Calculated properties

TiTaW2 (Cmm2); PET-OMat-S (machine-learned potential); formation energy 0.0 eV per atom
willemite-II trisilicon tetranitride; PBEsol; formation energy -1.2 eV per atom [expt.: Si3N4 (P63): formation enthalpy = -828 kJ/mol (powder, 298.15 K, fluorine combustion calorimetry)]
Ta3Ru2W (P4/mmm); LDA (remark: doubtful: it includes the strain energy of another functional's geometry); formation energy -0.3 eV per atom
CsSn (Cmcm); LDA; formation energy -0.3 eV per atom
PbSnSeTe (R3m); LDA; formation energy -0.4 eV per atom
HfTaTi2N4 (I-4m2); r2SCAN; formation energy -1.7 eV per atom
ordered AlAs0.75Sb0.25 (I-42m); PBEsol; formation energy -0.3 eV per atom
L12 LaPd3; SevenNet-0 (machine-learned potential); formation energy -0.8 eV per atom